Calculated properties

r²SCAN run on Ca3SbBr3 [Pm-3m] finished: density = 3.507 g/cm³, mean nearest-neighbour (NN) spacing = 3.055 Å, cell length a = 6.110 Å, average Sb-site bond length (6 nearest neighbors) = 3.055 Å
rev-vdW-DF2 run on BSe (boron monoselenide) [R-3m], at p = 1 GPa finished: volume per atom = 15.9 Å^3/atom
GGA-PBEsol run on MgHgZnSe3 [P3m1] (remark: doubtful: the gap is so narrow that the bands may be inverted) finished: direction-averaged hole mass mh (harmonic mean) = 0.110 m_e
MACE-MPA-0 (machine-learned potential) run on Hf3VC2N2 [P4mm] finished: bulk modulus K = 257 GPa
GGA-PBEsol run on CaAl3Au4 [P4/mmm] finished: density of electronic states g(E) within roughly 0.2 eV on either side of the Fermi level = 0.332 states/eV per atom
HSE12 run on Mn2PtGe [P4/mmm], uniaxially strained by -3.6% along [100], zero transverse strain (remark: without LO-TO splitting) finished: highest phonon wavenumber at q = 0 (without LO–TO splitting) = 258 cm^-1
r²SCAN run on IrRhPt10 [I4/mmm], ε_biax = +3% in the (001) plane finished: volume per atom = 15.3 Å^3/atom
Stillinger-Weber (force field) run on ZnTe (zinc telluride) [P42/mnm] finished: volume per atom = 31.3 Å^3/atom; vs measured: ZnTe (F-43m): volume = 28.22 Å³/atom (diffraction)
GGA-PBEsol run on Sc2SbTe [P4/mmm] finished: ΘD (elastic) = 300.0 K
GGA-PBEsol run on GaBiS3 [P21/m] finished: ΔEf = -0.47 eV atom⁻¹
r²SCAN run on Ti6HfSiC4 [P-6m2] finished: ΔEf = -0.86 eV atom⁻¹
RS-DDH run on Al3As2Sb [P3m1], ε_biax = +1% in the (0001) plane finished: calculated Eg (direct) = 1.222 eV
M06-SX run on BaCuSi2 [R-3m] (remark: doubtful) finished: Fermi-surface average of vF = 7.824 10⁵ m/s
LDA run on D022 tantalum trialuminide [I4/mmm], +1.5% [100]/[001] shear strain finished: density of electronic states g(E) within roughly 0.2 eV on either side of the Fermi level = 0.163 states/eV per atom, Fermi-surface average of vF = 3.267 10⁵ m/s, strain energy Es = 1.211 meV/atom, shear stress component = 1.698 GPa
r²SCAN+rVV10 run on Zr3NiO [Cmcm] finished: density of electronic states g(E) within roughly 0.4 eV on either side of the Fermi level = 0.658 states/eV per atom
HSE run on ordered Ba0.5Ca0.5N2 [C2], ε_biax = -3% in the (001) plane finished: calculated electronic band gap = 0.00 eV
GGA-PBEsol run on K2Au2I3Cl [Cm] finished: ΔEf = -0.87 eV atom⁻¹
HISS run on Hg2Cd2S3Te [R3m] finished: volume per atom = 27.4 Å^3/atom
GFN1-xTB (tight binding) run on Ge3Si5 [R3m], -0.8% uniaxial strain along [0001] finished: strain energy Es = 0.596 meV/atom, uniaxial normal stress (compression negative) = -1.043 GPa
GGA-PBEsol run on Sc2GaN3 [P-3m1] finished: bulk modulus K = 217 GPa
LAK run on ScAl5N6 [P3m1] finished: calculated Eg (direct) = 3.569 eV
r²SCAN run on Ta2NbAsP2 [Amm2], -3% uniaxial strain along [001], other dimensions held finished: min. optical phonon freq. at Γ (imag. as negative) = 140.2 cm^-1
TPSS run on Ba2IrNiO6 [Fm-3m] finished: maximum spin magnetic moment on a single atom = 1.679 μ_B
r²SCAN+D3(BJ) run on PtV2S4Se2 [C2/m] finished: density of electronic states g(E) within roughly 0.2 eV on either side of the Fermi level = 0.208 states/eV per atom